{"formula": "zircon-type LuVO4", "sg": "I41/amd", "case": "+3% biaxial strain in the (001) plane, other dimensions held", "xc": "r²SCAN", "calculated minimum direct band gap [eV]": 3.281, "measured": "unstrained LuVO4 (I41/amd): band gap = 3.87 eV (luminescence excitation spectra)"}